C24H28N2O4 (C2/c): calculated and measured properties

Volume: calculated: r2SCAN+rVV10 8.917 Å³/atom; r2SCAN+D3(BJ) 8.976 Å³/atom; PET-OMAD-S+D3(BJ) (machine-learned potential) 8.703 Å³/atom; rVV10 8.964 Å³/atom | lab: 9.47 Å³/atom (173 K, diffraction)